Formula & Symmetry & Case & Method & Remark & Result & observed \\
\hline
Zn2Ni3In & R-3m & - & r2SCAN+rVV10 & - & volume per atom 13.9 Å3/atom & - \\
aluminium tetraoxycarbide (Al4CO4) & No. 36 & ε_biax = +1% in the (001) plane, all other strains zero & r²SCAN & - & mean nearest-neighbor separation 1.809 Å; smallest first-neighbour distance of carbon 1.911 Å; longest C–neighbour distance in the first coordination sphere 1.969 Å & - \\
CaGe & No. 63 & ε_biax = -3% in the (001) plane & r²SCAN & - & volume per atom 23.5 Å3/atom & - \\
Sr3CaTa2O9 & No. 164 & - & DD-r2SCANH & - & calculated bandgap 6.03 eV & - \\
MgSn4SeTe4 & No. 107 & - & HSE06 & - & calculated minimum direct band gap 0.217 eV & - \\
La5ScIn2N2 & No. 139 & - & r²SCAN & - & lowest zone-centre optic mode frequency (negative when imaginary) 36.54 cm⁻¹ & - \\
InAu2ZnAl & No. 156 & - & LDA & - & calculated bandgap 0.00 eV & - \\
In2SiO & I-42d & - & HSE06 & - & compression modulus 75 GPa & - \\
Bi2GeO5 & No. 36 & ε_biax = +3% in the (001) plane & r²SCAN & - & volume per atom 15.4 Å3/atom & unstrained Bi2GeO5 (Cmc21): volume = 14.46 Å³/atom (diffraction) \\
CsGaPH & No. 156 & - & LDA & - & Debye characteristic temperature from elastic data 288.3 K & - \\
HfTaNb & Imma & on the lattice of HfTaW & HISS+SOC & - & density of states within about 0.2 eV of the Fermi energy 1.342 states/eV per atom & - \\
WTi3SSe7 & No. 156 & - & r2SCAN+D3(BJ) & - & calculated bandgap 0.00 eV & - \\
ordered Na0.5Rb0.5TaS2 & No. 164 & - & PBEsol & doubtful: two programs disagree under PBEsol & κL,c(300 K) 3.238 W/m-K & - \\
ordered In0.4Ga0.4Al0.2As0.4Sb0.6 & No. 8 & - & MACE-MPA-0+D3(BJ) (machine-learned potential) & - & volume per atom 28.4 Å3/atom & - \\
SrCaNCl & No. 186 & - & GW (G₀W₀@HSE06) & - & calculated bandgap 3.92 eV & - \\
BaZrCu & No. 129 & - & PBEsol & doubtful & free-carrier plasma energy in the c direction 2.359 eV & - \\
Ag2ZnHfTe4 & I-4 & - & rev-vdW-DF2 & doubtful: it includes the strain energy of another functional's geometry & formation enthalpy -0.27 eV/atom & - \\
Li3SbSe2Te2 & No. 35 & - & HSE06 & - & density 3.237 g/cm³; mean nearest-neighbor separation 2.588 Å; cell length a 8.880 Å; cell parameter along the b axis 9.730 Å; unit cell dimension c 6.599 Å; average distance from the Sb site to its 4 nearest neighbors 2.583 Å & - \\
TiIr3 & No. 221 & using the TiNi3 cell parameters & HSE12s & - & calculated bandgap 0.00 eV & - \\
ordered LaTe0.25Se0.75At & No. 8 & - & rVV10 & without LO-TO splitting & highest Γ-point phonon frequency 169 cm⁻¹ & - \\
B7P2N3Sb2 & R3m & - & PBEsol & without LO-TO splitting & highest Γ-point phonon frequency 1079 cm⁻¹ & - \\
Li3InAl2Se6 & I-4 & - & MACE-MPA-0 (machine-learned potential) & - & compression modulus 33 GPa & - \\
MnNi4 & No. 87 & - & MEAM (force field) & - & volume per atom 11.2 Å3/atom & - \\
K5AuO2Se & No. 123 & - & MACE-MPA-0+D3(BJ) (machine-learned potential) & - & formation enthalpy -1.19 eV/atom & - \\
ZrVCu2Ge4 & No. 99 & - & PET-OMAD-S (machine-learned potential) & - & compression modulus 128 GPa & - \\
MgAcSnBr & No. 166 & - & vdW-DF2 & - & volume per atom 36.0 Å3/atom & - \\
RhSc2AlS6 & R-3 & - & HSE06 & - & formation enthalpy -1.43 eV/atom & - \\
ordered In0.6Al0.4P0.6As0.4 & No. 160 & at 3 gigapascals & PBEsol & without LO-TO splitting & highest Γ-point phonon frequency 450 cm⁻¹ & - \\
silver monohydride (AgH) & No. 194 & - & HSE06 & - & lowest zone-centre optic mode frequency (negative when imaginary) -1235 cm⁻¹ & - \\
ordered Cd0.75Zn0.25Se0.5Te0.5 & No. 38 & - & PET-OMAD-S (machine-learned potential) & - & compression modulus 47 GPa & - \\
LiCu2VSeS3 & No. 8 & - & PBEsol & - & volume per atom 21.3 Å3/atom & - \\
InGa2PSb2 & No. 8 & - & optB88-vdW & - & calculated bandgap 0.00 eV & - \\